ordered W0.5Mo0.5SSe, arsenic dopant on a sulfur site (next to 2 Mo and 1 W) in a sheet, 1 out of 12 / GGA-PBEsol (remark: doubtful) / electron work function: 5.18 eV
chalcopyrite CuInS2 (I-42d), iridium dopant on an indium site, 1 out of 10 / LAK / calculated widest DOS gap near the Fermi level EF: 0.508 eV / calculated energy gap between occupied and unoccupied states: 0.000 eV [measured: undoped CuInS2 (chalcopyrite, I-42d): band gap 1.53 eV (single crystal, 300 K, spectroscopic ellipsometry)]